Simulation summary

Cd5Mg2S6Se (R3m, rhombohedral) by r2SCAN => energy of formation -1.02 eV/atom
Si2CGe (Cm), -1.5% biaxial strain in the (001) plane by r2SCAN => density of states within about 0.4 eV of the Fermi level 0.122 states/eV per atom, energy relative to the unstrained cell 5.578 meV/atom, mean in-plane stress, positive in tension -3.764 GPa
BaNiO2 (Cmcm, orthorhombic), (100) biaxial strain, ε = +0.8% by r2SCAN (remark: doubtful) => hole mass (harmonic mean over directions) 1.341 m_e
CrPt2Ni (I-4m2) by r2SCAN => density of states within about 0.4 eV of the Fermi level 1.047 states/eV per atom, spin polarisation near the Fermi level -17.85 %, largest spin moment on one atom 3.156 μB
anatase TiO2 (I41/amd), +2% biaxial strain in the (001) plane by r2SCAN => volume 11.6 Å³/atom; vs experiment: unstrained TiO2 (I41/amd): volume = 11.17 Å³/atom (diffraction)
Pt4CoAl5 (P4/mmm, tetragonal) by PBEsol => lattice constant a 3.017 Å, lattice constant c 15.11 Å, density 11.76 g/cm³, mean distance to the nearest neighbour 2.598 Å, shortest distance from Pt to its first shell of neighbours 2.626 Å, longest distance from Pt to its first shell of neighbours 3.083 Å
C2H6Br5SeTa (Cmc21) by rVV10 => hole mass (harmonic mean over directions) 2.045 m_e
V2Mn3CoSn2 (R3m, rhombohedral) by r2SCAN => elastic constant C44 109.3 GPa, Poisson's ratio (Hill average) 0.279, longitudinal speed of sound in a polycrystal 6.414 km/s, transverse speed of sound in a polycrystal 3.549 km/s, elastic Debye temperature 498.9 K
Hf2MnAu9 (P4/mmm), on the lattice of Nb2MnAu9 by optB86b-vdW => calculated band gap 0.00 eV
ordered Sr2Al2.5Ga0.5 (Amm2, orthorhombic) by PBEsol => energy of formation -0.23 eV/atom
WTa2S2Te4 (P3m1, trigonal) by LDA => density of states within about 0.2 eV of the Fermi level 0.948 states/eV per atom
KHBr2 (R-3m) by PBEsol => energy of formation -1.13 eV/atom
CaMgV2O7 (C2) by PBEsol => lowest optical phonon at the zone centre (negative if imaginary) 86.09 cm⁻¹, mean electronic relative permittivity 3.903, long-wavelength refractive index (mean over directions) 1.976
Li2RaGeSe4 (I-42m) by PBEsol => mean electron mass 0.39 m_e
LuSF (R-3m, rhombohedral), +2.25% shear deformation between [0001] and [11-20] by r2SCAN => mean distance to the nearest neighbour 2.479 Å, shortest distance from S to its first shell of neighbours 2.672 Å, longest distance from S to its first shell of neighbours 2.702 Å
Sc2TiAs3 (I4/mmm, tetragonal) by PBEsol+DMFT => largest lasting moment of a d shell in the paramagnet 0.224 μB, largest instantaneous moment of a d shell 1.593 μB, mass enhancement of the quasiparticles 1.169
Ir2GeB2 (I4/mmm) by PET-OMAD-S (machine-learned potential) (remark: without LO-TO splitting) => top optical phonon 630 cm-1
FrAg2CuS2 (C2/m, monoclinic) by HSE06 => calculated band gap 2.98 eV
K2TeCl4Br2 (I4/mmm, tetragonal) by vdW-DF3-opt1 => energy of formation -1.39 eV/atom
Ta5WCr4 (P4/mmm, tetragonal) by MACE-MPA-0 (machine-learned potential) => elastic constant C44 67.01 GPa, Poisson's ratio (Hill average) 0.338, longitudinal speed of sound in a polycrystal 5.223 km/s, transverse speed of sound in a polycrystal 2.587 km/s, elastic Debye temperature 347.2 K
Pb3MoO6 (C2/m), -1% biaxial strain in the (001) plane by HSE06 => calculated band gap 2.00 eV
Sc4RhCo2Hg (R-3m, rhombohedral), (0001) biaxial strain, ε = -2.4% by r2SCAN => calculated band gap 0.00 eV
21H-SiC, (0001) biaxial strain, ε = +2% by HSE06 => volume 10.7 Å³/atom; vs experiment: unstrained SiC (R3m): volume = 10.33 Å³/atom (diffraction)
Cl (Cmce), +2.25% uniaxial strain along [100] by PBEsol+D3(BJ) => calculated smallest direct gap 2.564 eV
CaPd5AlGa (I4mm, tetragonal) by r2SCAN => volume 15.8 Å³/atom
Ni6Ga2In (C2/m) by r2SCAN => density of states within about 0.2 eV of the Fermi level 0.794 states/eV per atom
Ag2Pd3Sn (C2/m, monoclinic) by PBEsol => volume 16.0 Å³/atom
Hf3TaSe7Te (P3m1, trigonal) by r2SCAN+rVV10 => volume 25.1 Å³/atom
Al4Te3Se3 (Cm) by PBEsol (remark: doubtful) => mean electron mass 0.38 m_e
Pb3P2Se6 (P-3), +1% uniaxial strain along [1-100] by GLLB-SC => calculated band gap 1.54 eV
PdPt4Ni3 (I4/mmm, tetragonal) by PBEsol => density of states within about 0.2 eV of the Fermi level 1.527 states/eV per atom, spin polarisation near the Fermi level -31.74 %, largest spin moment on one atom 0.728 μB
CrFeCo4Al2 (R-3m) by HSE06 => energy of formation -0.26 eV/atom